Computed values

Formula  Space group  System  Theory  Remark  Result  measured
SrCuO6I  P312  -0.75% uniaxial deformation along [1-100]  SevenNet-0+D3(BJ) (machine-learned potential)  -  E(ε) − E(0) 0.197 meV/atom; applied uniaxial stress (σ > 0 for tension) -0.626 GPa  -
BaSrPtSi  R3m  -  LDA  -  E_form -0.73 eV/atom  -
CuC2N2Te2  P-1  -  r2SCAN+D3(BJ)  -  computed E_gap 0.00 eV  -
CaSn3Te4 (calcium tin telluride)  Pm-3m  -  r²SCAN  -  incompressibility 44 GPa  -
CrB-type YSi  -  +3% biaxial (100) strain at constant perpendicular cell length  PBEsol+SOC  -  D(E) averaged from about 0.2 eV below to about 0.2 eV above EF 0.588 states/eV per atom; mean magnitude of the group velocity on the Fermi surface 4.083 10⁵ m/s  -
BaCuGaSn2  I4mm  -  PBEsol  -  room-temperature resistivity 15.6 μΩ cm  -
Co5Al4Ge  P4/mmm  +1% uniaxial strain along [001], other dimensions held  r²SCAN  -  magnetization M 0.16 Bohr magnetons per atom  -
TlSnI3 (thallium tin iodide)  R-3  -  LDA  -  lowest q = 0 optical phonon frequency ν_opt (minus sign if imaginary) 20.64 1/cm  -
HgZn3Se2Te2  P3m1  -1.5% uniaxial deformation along [11-20]  r²SCAN  -  average lateral strain 0.448 %  -
RbKS5 (rubidium potassium sulfide)  Cm  at 1.5 GPa  PBEsol  -  lowest q = 0 optical phonon frequency ν_opt (minus sign if imaginary) 53.90 1/cm; average electronic part of the relative permittivity 4.527; static refractive index n(0) averaged over directions 2.128  -
CuSn intermetallic  P6/mmm  -  optB86b-vdW  -  D(E) averaged from about 0.2 eV below to about 0.2 eV above EF 0.405 states/eV per atom  -
Cs2Rb3H5 (cesium rubidium hydride)  C2/m  -  PBEsol  doubtful  electron effective mass m* 0.50 m_0  -
Cs3Rb2CuSb2 (cesium rubidium copper antimonide)  R-3m  shear strain of +3% between the [0001] and [11-20] directions  rev-vdW-DF2  -  computed E_gap 0.79 eV  -
Ba2CuZnSn2 intermetallic  P-6m2  -  PBEsol  -  mean atomic volume 29.8 Å3/atom  -
BaZnOS  P63mc  -  PBEsol  -  mean atomic volume 20.8 Å3/atom  BaZnOS (Cmcm): volume 19.47 Å³/atom (240 K, diffraction)
Ca3SSe2  P-3m1  -  optPBE-vdW  -  electron effective mass m* 0.42 m_0  -